Calculations on Sr5Ge3O8 [I4mm, #107] with LDA (remark: doubtful: it includes the strain energy of another functional's geometry) yield a heat of formation of -2.3 eV atom⁻¹.
Calculations on LiO2Cl [Cmcm] with PBEsol (remark: without LO-TO splitting) yield an ω_max(Γ) of 825 1/cm.
With G0W0+BSE, we obtain for CS14 [R-3m, #166] (P = 2 GPa) a lowest direct exciton binding energy of 1.011 eV and an index of refraction at 589 nm (excitons included) of 2.457.
Experiment gives WSe2 (monolayer, P63/mmc) a hole mass of 0.45 m_e (monolayer, temperature dependence of Shubnikov-de Haas oscillation amplitude). Calculations on WSe2 (tungsten diselenide) [P-6m2, #187] (+3.6% [11-20]/[1-100] shear strain) with r²SCAN+rVV10 yield a directional harmonic mean hole mass ⟨1/m_h*⟩⁻¹ of 0.917 m0, a total energy per atom referenced to zero strain of 6.684 meV/atom and a σ_shear of 2.778 GPa.
With PBEsol, we obtain for ordered HfRhSb0.75As0.25 [P-43m, #215] a lowest zone-centre optic mode frequency (negative when imaginary) of 104.7 1/cm.
Calculations on GaAgSr2 [R3m, #160] with PET-OMat-S (machine-learned potential) yield a bulk elastic modulus of 20 GPa.
Calculations on Li3AgI4 [Pc] with HSE06 yield a V/N of 34 Å3/atom.
With PBEsol, we obtain for Pd8Pt3Fe [P2/m, #10] (fixed FePt3Ni8 cell) a net magnetic moment μ of 0.4 μB/atom.